Simulation summary

Compound; Space group; System; Functional; Remark; Volume [Å³ per atom]; measured
TiCuLi2; P4/mmm, tetragonal; 16 GPa; PBEsol; -; 12.1; -
ordered Ta0.8Nb0.2C; R-3m, rhombohedral; -; LDA; -; 10.8; -
Ru2IrNi; P2/m; at 5 GPa; LDA; -; 12.5; -
ordered Cd0.25Zn0.75S0.5Se0.5; P3m1, trigonal; -1.2% uniaxial strain parallel to [1-100]; PBE; -; 23.1; -
cubic perovskite BiAlO3; Pm-3m, cubic; -; PET-OMat-S (machine-learned potential); -; 10.9; -
Sn2MgO3; P3m1, trigonal; -; CHGNet 0.3.0 (machine-learned potential); -; 17.5; -
cubic BiRb3; -; +1.6% uniaxial strain parallel to [110]; r2SCAN; -; 45.9; -
Ba3GeS4; Pm-3m, cubic; -; PBE; -; 30.6; -
ordered Ga0.625Al0.375As0.25Sb0.75; Pm, monoclinic; -; PET-OMat-S+D3(BJ) (machine-learned potential); -; 27.4; -
Al8Cd2PtNi; P2/m, monoclinic; biaxially strained by +0.75% in the (001) plane; MACE-MPA-0 (machine-learned potential); -; 18.7; -
ordered Mg0.2Cd0.4Zn0.4Te; Imm2, orthorhombic; biaxially strained by -2% in the (001) plane; PET-OMAD-S (machine-learned potential); -; 31.0; -
Li2CaGeO4 (lithium calcium germanate); I-42m, tetragonal; biaxially strained by -1% in the (001) plane; rigid-ion Morse (force field); -; 11.0; unstrained Li2CaGeO4 (I-42m): volume = 10.89 Å³/atom (diffraction)
Ti2SrSnO6; P4mm, tetragonal; -; MACE-MPA-0 (machine-learned potential); doubtful: it relaxed to a cell whose proportions differ from the given one's by over 8%; 13.6; -
ordered Rb0.5Li0.5TaO3; R32, rhombohedral; -; PBE; -; 12.7; -
cubic diamond (carbon); -; -; PW91; -; 5.7; volume = 5.67 Å³/atom (323 K, diffraction)
D023-Ga3Zr; -; -; r2SCAN; -; 17.0; -
InYN2; P4/mmm, tetragonal; -; PBE; -; 14.0; -
HfMoN2; P-3m1; -; rev-vdW-DF2; -; 10.9; -
NiPdFe2; P4/mmm, tetragonal; -; PBEsol; -; 12.3; -
ordered Hf0.25Ti0.75Si; Pmmm, orthorhombic; -; PET-OMAD-S (machine-learned potential); -; 14.9; -
A15 IrTi3; -; -; PBE; -; 15.7; volume = 15.71 Å³/atom (diffraction)
ordered Mg0.5Cd0.25Zn0.25O; P3m1, trigonal; P3m1 atomic arrangement with 20% mixed pairs; SevenNet-0 (machine-learned potential); -; 13.4; -
Fe2CoSr3O6; P4/mmm, tetragonal; -; r2SCAN+rVV10; -; 13.3; -
HfSnO3; R-3, rhombohedral; biaxially strained by -1.5% in the (0001) plane; LDA; -; 15.7; -
InNi2Sb; P2_1, monoclinic; 12 GPa; PBEsol; -; 14.7; -
ordered Mg0.25Zn0.75S; Pm, monoclinic; +2.4% uniaxial strain parallel to [010]; RPBE; -; 22.3; -
Ge3Si2C; Imm2; -1.5% uniaxial strain along [001]; GFN1-xTB (tight binding); -; 19.0; -
InBP2; R3m, rhombohedral; biaxially strained by +2.4% in the (0001) plane; PBE; -; 19.2; -
ordered Si0.5Ge0.5; P6_3/mmc, hexagonal; -; PBEsol; -; 21.2; -
ordered Sn0.5Ge0.125Si0.375; Pm, monoclinic; -; PBE; -; 28.4; -
AlGaO3; Pm-3m, cubic; -; PBEsol; -; 9.6; -
LaB12Pb; P4/mmm; -; PET-MAD-S 1.6 (machine-learned potential); -; 10.4; -